Computed values

NbSe2 (R-3m) (on the lattice of NbS2) was studied in r²SCAN+rVV10, where its lowest q = 0 optical phonon frequency ν_opt (minus sign if imaginary) equals 159.4 cm-1.
Within DFT-PBEsol, TaNbP2 (Imm2, #44) is found to have a lowest q = 0 optical phonon frequency ν_opt (minus sign if imaginary) of 163.5 cm-1.
Within MACE-MPA-0+D3(BJ) (machine-learned potential), trigonal Te (P3121) (remark: doubtful: it relaxed to a cell whose proportions differ from the given one's by over 8%) is found to have a lowest q = 0 optical phonon frequency ν_opt (minus sign if imaginary) of 69.78 cm-1.
Sn3Ge3As8 (R3, #146) (uniaxial [0001] strain of -1%) was studied in DFT-PBE, where its lowest q = 0 optical phonon frequency ν_opt (minus sign if imaginary) equals 33.47 cm-1.
CdHgSSe (R3m, #160) was studied in MACE-MPA-0+D3(BJ) (machine-learned potential), where its lowest q = 0 optical phonon frequency ν_opt (minus sign if imaginary) equals 25.06 cm-1.
Measurements on unstrained BN (F-43m) find an electronic permittivity of 4.5. Within DFT-PBE, zinc-blende boron nitride ((001) plane strained biaxially by +2%) is found to have a lowest q = 0 optical phonon frequency ν_opt (minus sign if imaginary) of 979.4 cm-1 and an average high-frequency dielectric constant of 4.645.
TaPtNi2Si4 (Pm, #6) was studied in PET-OMat-S (machine-learned potential), where its lowest q = 0 optical phonon frequency ν_opt (minus sign if imaginary) equals 82.07 cm-1.
Measurements on KTa0.5Nb0.5O3 (alloy) find a refractive index of 2.275 (film, at 488 nm). Within DFT (LDA), K2TaNbO6 (Fm-3m, #225) (at 7.5 gigapascals) is found to have a lowest q = 0 optical phonon frequency ν_opt (minus sign if imaginary) of 83.81 cm-1, an average high-frequency dielectric constant of 5.869, a zero-frequency electronic refractive index (directional average) of 2.423 and a linear birefringence (e-ray index minus o-ray index) of 0.000.
NaAlSi (P4/nmm, #129) ((110) plane strained biaxially by -1%) was studied in DFT-PBE, where its lowest q = 0 optical phonon frequency ν_opt (minus sign if imaginary) equals 101.8 cm-1.
Sc2InAl2N5 (R-3m, #166) (uniaxial [0001] strain of +2%) was studied in DFT-r2SCAN, where its lowest q = 0 optical phonon frequency ν_opt (minus sign if imaginary) equals 107.4 cm-1.
Fe2CoNi (P4/mmm, #123) was studied in DFT-PBEsol, where its lowest q = 0 optical phonon frequency ν_opt (minus sign if imaginary) equals 191.4 cm-1.
Within SevenNet-0+D3(BJ) (machine-learned potential), CdHg4Te5 (I-4m2) is found to have a lowest q = 0 optical phonon frequency ν_opt (minus sign if imaginary) of 10.52 cm-1.
β-LiAl (Fd-3m) (+1.5% biaxial strain in the (001) plane) was studied in SevenNet-l3i5 (machine-learned potential), where its lowest q = 0 optical phonon frequency ν_opt (minus sign if imaginary) equals 220.9 cm-1.
Ga3NAs2 (I-4m2, #119) was studied in CHGNet 0.3.0+D3(BJ) (machine-learned potential), where its lowest q = 0 optical phonon frequency ν_opt (minus sign if imaginary) equals 43.15 cm-1.
Within DFT (LDA), hexagonal close-packed titanium is found to have a lowest q = 0 optical phonon frequency ν_opt (minus sign if imaginary) of 113.8 cm-1.
CdZnSSe (P3m1, #156) was studied in DFT-PBE, where its lowest q = 0 optical phonon frequency ν_opt (minus sign if imaginary) equals 29.59 cm-1.